Computed values

NaRh5P3 [P4/nmm] (compare: mixture) was studied in DFT (LDA), where its volume V calculated within the local density approximation (LDA) equals 14.56 Å3/atom and its LDA formation energy equals -0.765 eV per atom.
Within DFT (LDA), Sc4Ti15WN20 [P4/m, #83] (compare: mixture) is found to have a volume V calculated within the local density approximation (LDA) of 9.41 Å3/atom and a LDA formation energy of -2.082 eV per atom.
Within DFT (LDA), Nb4WO13 [P1, #1] (compare: mixture) is found to have a volume V calculated within the local density approximation (LDA) of 11.66 Å3/atom and a LDA formation energy of -2.853 eV per atom.
Experimentally, CaTaN2 (R-3m) has a formation enthalpy of -643.7 kJ/mol (powder, high-temperature oxide melt drop solution calorimetry). Within DFT (LDA), CaTaN2 [Fd-3m, #227] (compare: mixture) is found to have a volume V calculated within the local density approximation (LDA) of 11.50 Å3/atom and a LDA formation energy of -1.613 eV per atom.
Ir10Au22Be15 [P2/m] (compare: mixture) was studied in DFT (LDA), where its volume V calculated within the local density approximation (LDA) equals 13.24 Å3/atom and its LDA formation energy equals -0.317 eV per atom.
WB6O12 [R-3, #148] (compare: mixture) was studied in DFT (LDA), where its volume V calculated within the local density approximation (LDA) equals 10.21 Å3/atom and its LDA formation energy equals -2.575 eV per atom.
Within DFT (LDA), RbKBa5Nb8O26 [P4/mmm, #123] (compare: mixture) is found to have a volume V calculated within the local density approximation (LDA) of 14.87 Å3/atom and a LDA formation energy of -3.104 eV per atom.
La3AlC [Pm-3m, #221] (compare: mixture) was studied in DFT (LDA), where its volume V calculated within the local density approximation (LDA) equals 26.36 Å3/atom and its LDA formation energy equals -0.130 eV per atom.
In experiments on Si (Fd-3m), the volume is 20.02 Å³/atom (298 K, diffraction). Within DFT (LDA), hexagonal diamond Si (compare: elements) is found to have a volume V calculated within the local density approximation (LDA) of 19.69 Å3/atom and a LDA formation energy of 0.010 eV per atom.
Within DFT (LDA), ZrRhSb [Pnma, #62] (compare: structure) is found to have a volume V calculated within the local density approximation (LDA) of 18.26 Å3/atom and a LDA formation energy of -0.870 eV per atom.
As measured, Ba2As (I4/mmm) has a volume of 38.07 Å³/atom (diffraction). Ba2As [P-3m1] (compare: mixture) was studied in DFT (LDA), where its volume V calculated within the local density approximation (LDA) equals 48.11 Å3/atom and its LDA formation energy equals -0.870 eV per atom.
B2 RhBe (compare: elements) was studied in DFT (LDA), where its volume V calculated within the local density approximation (LDA) equals 10.18 Å3/atom and its LDA formation energy equals -0.616 eV per atom.
Lu6PtGe2Si8 [Pmm2, #25] (compare: mixture) was studied in DFT (LDA), where its volume V calculated within the local density approximation (LDA) equals 17.68 Å3/atom and its LDA formation energy equals -0.765 eV per atom.
Pt3Sn2 [Cmcm, #63] (compare: mixture) was studied in DFT (LDA), where its volume V calculated within the local density approximation (LDA) equals 18.21 Å3/atom and its LDA formation energy equals -0.475 eV per atom.
Within DFT (LDA), V2GaAl20 [Fd-3m] (compare: mixture) is found to have a volume V calculated within the local density approximation (LDA) of 15.80 Å3/atom and a LDA formation energy of -0.092 eV per atom.
Sc6FePd2 [P-62m] (compare: mixture) was studied in DFT (LDA), where its volume V calculated within the local density approximation (LDA) equals 18.42 Å3/atom, its LDA formation energy equals -0.453 eV per atom and its maximum atomic moment m_max within the LDA equals 0.00 Bohr magnetons.